DFT results

1. NiSrF6 (R-3, no. 148): M06-SX computed minimum vertical band gap 5.278 eV
2. BaO (P6_3mc, no. 186): DFT (r2SCAN) computed minimum vertical band gap 2.904 eV [measured: BaO (NaCl type, Fm-3m): smallest direct gap 3.98 eV (single crystal, 2 K, direct gap at X point)]
3. C7H13Cl2N (P2_12_12_1, no. 19): HISS computed minimum vertical band gap 7.209 eV
4. ordered Zr0.5Ti0.5PtSi (P-4m2, no. 115): vdW-DF-cx computed minimum vertical band gap 1.161 eV
5. GaIn5As3Sb3 (Pmm2), +3.6% uniaxial strain along [100], other dimensions held: DFT (r2SCAN) (remark: doubtful: the gap is so narrow that the bands may be crossed or inverted) computed minimum vertical band gap 0.024 eV
6. HgZn2S3 (P1, no. 1): DFT (PBEsol) computed minimum vertical band gap 1.012 eV
7. C8H7SbO2 (P2_1, no. 4): PBE0+SOC computed minimum vertical band gap 4.029 eV
8. O3-ScNaO2 (R-3m, no. 166): TASK computed minimum vertical band gap 5.948 eV
9. NaHTe (P4/nmm, no. 129): r2SCAN+D4 computed minimum vertical band gap 2.458 eV
10. ordered Sr0.8Ca0.2O (I4/m, no. 87): B1WC computed minimum vertical band gap 4.782 eV
11. C5H8Te3 (C2/c, no. 15), external pressure of 2 GPa: HISS+SOC computed minimum vertical band gap 1.347 eV
12. ScLuLa2O6 (P-6m2, no. 187): hybrid DFT (HSE06) computed minimum vertical band gap 3.047 eV, m_h* (harmonic average over directions) 1.605 m0
13. In2O3 (C2/m), at 8 GPa: revTPSS computed minimum vertical band gap 0.953 eV [measured: In2O3 (Ia-3) at ambient pressure: optical gap 3.7 eV (roughly, the onset of strong absorption, above a weak onset, at an unstated temperature)]
14. C2N2S (Cmce): HSE06+D3 computed minimum vertical band gap 5.206 eV, m_h* (harmonic average over directions) 2.140 m0
15. Pb5GeO8 (P-1): OFR2 computed minimum vertical band gap 2.436 eV
16. MgZn7Te8 (I-42m): hybrid DFT (HSE06) computed minimum vertical band gap 2.295 eV
17. CdGa4P4S (R3m), +0.75% biaxial strain in the (10-10) plane: DFT (PBEsol) computed minimum vertical band gap 1.323 eV
18. ordered SnS0.4Se0.4Te0.2 (R3m, no. 160), +1.6% (10-10) biaxial strain, out-of-plane dimension fixed: GW (G0W0@r2SCAN) computed minimum vertical band gap 0.351 eV
19. CClN (Pmmn), on the lattice of CBrN: r2SCANh computed minimum vertical band gap 7.244 eV
20. C2H6Hg2O6Te2 (C2/c, no. 15), external pressure of 6 GPa: HSE06+D3 computed minimum vertical band gap 2.890 eV, m_h* (harmonic average over directions) 1.289 m0
21. antifluorite Mg2Ge (Fm-3m, no. 225), biaxially strained by -1% in the (111) plane: MN12-SX computed minimum vertical band gap 1.139 eV [measured: unstrained Mg2Ge (antifluorite, Fm-3m): smallest direct gap 1.64 eV (E0 transition at k = 0, tentative assignment, electroreflectance)]
22. ordered In0.6Ga0.4P0.4As0.6 (Imm2, no. 44), biaxially strained by -2.4% in the (010) plane: hybrid DFT (HSE06) computed minimum vertical band gap 1.061 eV, E_strain 13.38 meV/atom, mean in-plane stress (negative in compression) -4.029 GPa
23. Zn3S2Se (P6_3mc, no. 186), external pressure of 8 GPa: DFT (PBEsol) computed minimum vertical band gap 1.903 eV
24. chalcopyrite CuGaS2 (I-42d), -3.6% biaxial strain in the (110) plane: hybrid DFT (HSE06) computed minimum vertical band gap 2.374 eV [measured: unstrained CuGaS2 (I-42d): band gap 2.4 eV]
25. ordered Mg0.5Zn0.5Pb2SnSe2S2 (Pm, no. 6), external pressure of 2 GPa: hybrid DFT (HSE06) computed minimum vertical band gap 0.826 eV
26. ZrAl4GeO10 (Amm2, no. 38): LAK computed minimum vertical band gap 4.977 eV
27. HOF (P2_12_12_1, no. 19): HSE06+D3 computed minimum vertical band gap 6.442 eV
28. MgC2 (P42/mnm): hybrid DFT (HSE06) computed minimum vertical band gap 4.017 eV, optical transition energy (median) 8.302 eV
29. delafossite AlAgO2 (R-3m, no. 166), +1.5% [11-20] uniaxial strain: hybrid DFT (HSE06) computed minimum vertical band gap 4.180 eV, optical transition energy (median) 6.890 eV, E_strain 2.049 meV/atom, axial stress under uniaxial loading (tensile positive) 3.975 GPa
30. ordered Zr0.5Ti0.5PdSi (R3m, no. 160), +2.4% (11-20) biaxial strain, out-of-plane dimension fixed: DFT (PBEsol) computed minimum vertical band gap 1.091 eV
31. C4H8N10S8 (P-1, no. 2): RS-DDH computed minimum vertical band gap 2.393 eV
32. HgCu2SiS4 (I-42m, no. 121): r2SCANh computed minimum vertical band gap 1.403 eV